Computed values

* 27R-SiC, +1.6% biaxial strain in the (0001) plane: HSEsol calculated lowest direct bandgap 4.107 eV; vs experiment: unstrained SiC (cubic, F-43m): smallest direct gap 6.0 eV (300 K)
* In2MnS2Se2 (No. 1), on the lattice of MnGa2S2Se2: HSE06 lowest ω_opt(Γ) (< 0 if imaginary) 72.00 cm-1
* AuPd2Zr (No. 139), at 20 GPa: PET-OMat-S (machine-learned potential) lowest ω_opt(Γ) (< 0 if imaginary) 142.6 cm-1
* hexagonal VB2: r²SCAN E_form -0.78 eV per atom; vs experiment: formation enthalpy -203.7 kJ/mol (298 K, phase equilibria)
* Li4BaN2 (I41/amd): PET-OMAD-S (machine-learned potential) (remark: doubtful) mean phonon thermal conductivity κph at a temperature of 300 K 6.448 W/(m·K), in-plane (⊥ c) lattice thermal conductivity at room temperature 8.588 W/(m·K), lattice thermal conductivity parallel to c (300 K) 2.168 W/(m·K), mean κ_lat of the monoisotopic crystal at room temperature 6.604 W/(m·K)
* GaCo2Ge (No. 225), +4.5% biaxial strain in the (001) plane: MACE-MPA-0 (machine-learned potential) volume per atom 12.4 Å^3/atom
* Si2C3 (No. 119), at 5 GPa: HSE06 calculated VBM–CBM gap 2.08 eV
* HfIn5 (Cmmm): r²SCAN lowest ω_opt(Γ) (< 0 if imaginary) 32.21 cm-1
* In2Sc2Zr (I4/mmm): SevenNet-l3i5 (machine-learned potential) (remark: without LO-TO splitting) maximum zone-center phonon frequency (no LO-TO splitting) 161 cm-1
* Rh3Pd (No. 123): PBEsol in-plane ρ0 × λ (⊥ c) 4.043 10⁻¹⁶ Ω m², out-of-plane (c-axis) ρλ product 5.525 10⁻¹⁶ Ω m²
* AlSiCN (P3m1): PBEsol volume per atom 10.4 Å^3/atom
* MoScN3 (No. 63): r²SCAN polycrystalline transverse sound velocity 3.684 km/s, Debye characteristic temperature from elastic data 535.1 K
* GaCdPSe (No. 160): PBEsol highest Γ-point phonon frequency of the simulation cell 342.0 cm-1
* Ba2RuRhGe2 (P-4m2), +1% uniaxial strain along [100]: r²SCAN (remark: without LO-TO splitting) maximum zone-center phonon frequency (no LO-TO splitting) 262 cm-1
* HfZr2Cu (P4/mmm), +1.6% biaxial strain in the (001) plane: optB88-vdW average DOS within approximately ±0.2 eV of the Fermi level 0.923 states/eV per atom, mean carrier speed at the Fermi energy 2.960 10⁵ m/s, ΔE vs. the undeformed cell 4.425 meV per atom, mean in-plane stress (negative in compression) 1.828 GPa
* SnSc2Si3O11 (No. 1): r2SCAN+rVV10 calculated lowest direct bandgap 4.140 eV
* Al2CaSrSi2O8F2 (No. 5): SevenNet-0+D3(BJ) (machine-learned potential) bulk modulus B 122 GPa
* 2H-WSe2, at 4.5 GPa: GFN1-xTB (tight binding) volume per atom 17.6 Å^3/atom; vs experiment: WSe2 (P63/mmc) at ambient pressure: volume 20.15 Å³/atom (diffraction)
* NiZrGe half-Heusler: PBEsol lowest ω_opt(Γ) (< 0 if imaginary) 218.1 cm-1, birefringence Δn (ne − no) 0.000
* Cu3GaLa2O6 (No. 12): HSE06 calculated VBM–CBM gap 3.38 eV
* CuIn2SnBi (P3m1), on the lattice of AuIn2SnBi: PBEsol lowest ω_opt(Γ) (< 0 if imaginary) 44.76 cm-1
* CdAs2 (No. 98): HSE06 cell length a 8.062 Å, c-axis length 4.707 Å, ρ 5.694 g cm⁻³, ⟨dNN⟩ 2.532 Å, shortest bond length from As to its first coordination sphere 2.434 Å, maximum distance from As to its first-shell neighbors 2.727 Å; vs experiment: a = 7.95, c = 4.67 Å (powder, X-ray diffraction), density 5.88 g/cm³ (tetragonal)
* GaPt2Mn (No. 123): r2SCAN-L (remark: not the ground state; doubtful: it includes the strain energy of another functional's geometry) E_form -0.55 eV per atom
* InCdSbSe (No. 160): SevenNet-l3i5 (machine-learned potential) stiffness matrix element C44 11.87 GPa, Poisson's ratio νH in the Hill approximation 0.357, longitudinal wave velocity of the polycrystalline aggregate 3.309 km/s, polycrystalline transverse sound velocity 1.560 km/s, Debye characteristic temperature from elastic data 162.0 K
* Ga2Cu2STe3 (No. 5): PET-MAD-S 1.6 (machine-learned potential) volume per atom 25.0 Å^3/atom
* Ge3Si6C (No. 8): BEEF-vdW E_form 0.20 eV per atom
* CaMgO2 (No. 59), on the lattice of MgCdO2: HSE06 calculated VBM–CBM gap 6.04 eV
* AlSc2O (No. 194): N12 E_form -1.66 eV per atom
* PdCo2Fe3 (No. 10): PBEsol ρ 9.201 g cm⁻³, ⟨dNN⟩ 2.452 Å, mean interatomic distance between palladium and its 14 nearest neighbouring atoms 2.677 Å
* BiInCdMg (No. 47), -2.4% uniaxial strain along [001]: mBEEF average DOS within approximately ±0.2 eV of the Fermi level 0.378 states/eV per atom, mean carrier speed at the Fermi energy 9.793 10⁵ m/s
* In3Zr (No. 139), +2.4% biaxial strain in the (001) plane: PBEsol volume per atom 22.5 Å^3/atom
* VTiC (No. 129): SOGGA average DOS within approximately ±0.2 eV of the Fermi level 0.760 states/eV per atom